Calculated properties

rock-salt ZnO [Fm-3m], (110) surface, 9.2 Å film by DFT-PBE -> E_surf 1.36 J/m²
ScInAl2O6 [R3], neutral Sc vacancy, 40-atom cell by DFT-HSE06 -> calculated maximum gap around the Fermi energy 3.200 eV, calculated energy gap between occupied and unoccupied states 0.702 eV, total magnetization of the cell 3 μ_B, largest on-site spin moment 0.588 μ_B
Zn3CdS3Se [Amm2] by DFT-PBE -> compression modulus 60 GPa
S1 Se5 Sn3 [R3], isolated sheet, 2-layer slab by DFT-r2SCAN -> calculated bandgap 1.04 eV [experiment: bulk S1 Se5 Sn3 (alloy, P-3m1): optical gap 1.41 eV (300 K, piezoreflectance)]
Al1 Ga1 N2 [Pmc21], neutral Ga vacancy (V_Ga), calculated in a cell of 32 atoms by DFT-r2SCAN -> calculated maximum gap around the Fermi energy 2.128 eV, calculated energy gap between occupied and unoccupied states 0.494 eV
sinoite (Si2N2O), (110) slab, slab thickness = 4.7 Å by DFT-PBEsol -> average nearest-neighbour interatomic distance 1.636 Å, extent of the slab's atomic coordinates along the surface normal 3.083 Å, shortest interatomic distance 1.606 Å
thortveitite-type In2Ge2O7, (110) slab, slab thickness = 10.5 Å by DFT-r2SCAN -> ionization potential (IP) 7.73 eV
Ge1 Ni2 Si1 [P21/m], (010) slab, slab thickness = 3.4 Å by DFT-PBE -> average nearest-neighbour interatomic distance 2.257 Å, extent of the slab's atomic coordinates along the surface normal 3.102 Å, shortest interatomic distance 2.215 Å
Al2 In1 N4 Sc1 [P3m1], (11-20) slab, slab thickness = 8.3 Å by DFT-PBE (remark: doubtful: it includes the strain energy of another functional's geometry) -> E_surf 1.35 J/m²
O8 Ti3 W1 [Cmmm], neutral Ti vacancy (V_Ti) (site 1 of 2), 24-atom host supercell, chemical potentials taken from the elemental phases by MS2 (remark: doubtful: it includes the strain energy of another functional's geometry) -> defect formation energy 4.18 eV
Mg1 Pb1 S2 [Pmmn], (010) slab, slab thickness = 17.1 Å by DFT (LDA) -> ionization potential (IP) 4.82 eV
Co1 Ni1 Pd1, (11-20) slab, thickness t ≈ 8 Å by DFT (LDA) -> net magnetization 0.92 μB/atom